Calculated properties

| Formula | Space group | Case | Theory | Remark | Result | lab value |
|---|---|---|---|---|---|---|
| (105)-oriented MgCu2O4 surface | I41/amd | - | r²SCAN | may be polar | surface energy γ 1.02 J/m2 | - |
| Heusler InAu2Sc | - | - | r2SCAN+rVV10 | - | crystallographic density D_x 12.20 g/cm^3; energy above the lowest-energy combination of other phases 8 meV/atom; cohesive energy 4.31 eV/atom; D(E_F) 0.42 per eV per atom | - |
| (10-10)-oriented TaNd3O4Cl6 surface | P63/m | - | band alignment in G0W0 (on r2SCAN's bands) | 4f levels left out | G₀W₀ ionisation potential (IP) 10.25 eV; EA (G0W0, most stable surface) 3.96 eV | - |
| scheelite-type lutetium arsenate | - | - | r²SCAN | - | formation enthalpy -2.57 eV/atom | - |
| Sc3Mn2Ga6 | Pnma | - | r²SCAN | - | formation enthalpy -0.53 eV/atom | - |
| DyGdC4 | Cmmm | - | r²SCAN | - | formation enthalpy -0.34 eV/atom | - |
| Ca2SiSe4 | Pnma | - | r2SCAN+rVV10 | - | crystallographic density D_x 3.61 g/cm^3; energy above the lowest-energy combination of other phases 8 meV/atom; cohesive energy 4.40 eV/atom | - |
| Ca2WO5 | Pnma | (001) surface | band alignment in G0W0 (on r2SCAN's bands) | a learned potential puts a cut that couldn't be used 0.20 J/m² lower; the crystal distorts in a learned potential | ionisation energy of the most stable surface (G₀W₀) 5.98 eV; EA (G0W0, most stable surface) 1.25 eV | - |
| (001)-oriented Ru3WSi2 surface | P4/mmm | - | PET-MAD, on structures that it relaxed and DFT didn't | on the second side of (001), next to Ru and Si | dissociative adsorption barrier of gas-phase H2 (MLIP, on MLIP-relaxed structures) 0.91 eV; MLIP transition-state energy for H2 dissociation on MLIP-relaxed structures 0.91 eV; co-adsorption energy of neighbouring H2 fragments from a machine-learning interatomic potential at its own optimised geometries -0.42 eV | - |
| Ti2V2C3 | R-3m | (0001) surface, sites: 2 | RPA, on RPBE's structures | - | adsorption energy of CO in the random phase approximation -1.91 eV | - |
| weberite-type La3TaO7 | Cmcm | - | HSE | - | theoretical smallest direct band-gap energy E_g,dir 5.21 eV; crystallographic density D_x 7.16 g/cm^3; energy above the lowest-energy combination of other phases -44 meV/atom | band gap 4.6 eV (orthorhombic weberite) |
| PbSb2O6-type strontium metaantimonate | P-31m | - | G0W0 with the Bethe-Salpeter equation (from r2SCAN) | estimated for the indirect exciton, with the direct one at 5.46 eV | theoretical G0W0+BSE optical gap 5.20 eV | band gap 5.0 eV (powder, optical) |
| GaY3S2 | Cmcm | - | r2SCAN+rVV10 | - | crystallographic density D_x 5.09 g/cm^3; energy above the lowest-energy combination of other phases 29 meV/atom; cohesive energy 5.50 eV/atom; D(E_F) 0.45 per eV per atom | - |
| (100)-oriented CsCl-type OsTi surface | - | - | r²SCAN | - | surface energy γ 3.44 J/m2 | - |
| (010)-oriented Ti3N2 surface | Immm | - | r2SCAN+rVV10 | - | electron work function 3.51 eV | - |
| Pb7Rb24GeF48 | P1 | - | r²SCAN | - | magnetic moment per atom 0.00 μB per atom | - |
| (100)-oriented PtGe3 surface | Cmce | - | r²SCAN | - | electron work function 4.43 eV | - |
| Mg15PbSn16P32 | I-4 | - | r2SCANh | - | formation enthalpy -0.38 eV/atom | - |
| Y3GaO6 | Cmc21 | - | HSE | - | theoretical smallest direct band-gap energy E_g,dir 5.57 eV; bandgap calculated with spin–orbit coupling (SOC) 5.45 eV | band gap 5.49 eV (powder, UV-visible absorption) |
| Ba3Nb5O15 | P4/mbm | - | HSE | - | theoretical band gap 0.00 eV | - |
| Ru3Sr6O14 | P3 | - | r²SCAN | - | crystallographic density D_x 4.90 g/cm^3; energy above the lowest-energy combination of other phases 99 meV/atom; cohesive energy 5.19 eV/atom | - |
| Gd3AsS2 | P-3m1 | - | r2SCAN+rVV10 | - | elongation of the crystal's equilibrium form 1; flatness of the crystal's equilibrium form 1.01; dominant facet family's share of the equilibrium crystal shape (ECS) area 99 %; weighted surface energy of the Wulff shape 0.89 J/m2; formation energy E_f of 5 nm NPs -1.956 eV/atom; sphericity of the Wulff shape 0.81 | - |
| hexagonal gallium telluride | P63/mmc | - | r2SCAN+rVV10 | - | formation enthalpy -0.41 eV/atom | GaTe (C2/m): formation enthalpy -78 kJ/mol (298 K, calorimetry) |
| WHf16Zn15O48 | P1 | - | r²SCAN | - | K_0 195 GPa | - |
| LaRa3O4 | C2/m | - | r²SCAN | - | magnetic moment per atom 0.00 μB per atom | - |
| (001)-oriented Hf2CeN4 surface | Pnma | - | r2SCAN+rVV10 | - | surface energy γ 1.54 J/m2 | - |
| (110)-oriented Ir3Ru surface | I4/mmm | - | r²SCAN | - | surface energy γ 3.18 J/m2 | - |
| monazite lanthanum phosphate | - | - | r²SCAN | - | shear modulus μ 54 GPa; Young's modulus (Y) 139 GPa | shear modulus 52 GPa (monazite), Young's modulus 133 GPa (polycrystal) |
| beta-bismuth tetratitanate | - | - | HSE | - | atomic volume 12.1 Å^3/atom | volume 12.24 Å³/atom (diffraction) |
| Ho3GaS6 | Cmc21 | (110) surface | band alignment in G0W0 (on r2SCAN's bands) | 4f levels left out | ionisation energy of the most stable surface (G₀W₀) 6.90 eV; EA (G0W0, most stable surface) 3.35 eV | - |
| Al2Fe4Y3 | P-1 | - | r²SCAN | - | crystallographic density D_x 5.60 g/cm^3; energy above the lowest-energy combination of other phases 54 meV/atom; cohesive energy 4.41 eV/atom; D(E_F) 0.68 per eV per atom | - |
| Cu3AuIn | Pnma | - | r²SCAN | - | formation enthalpy -0.03 eV/atom | - |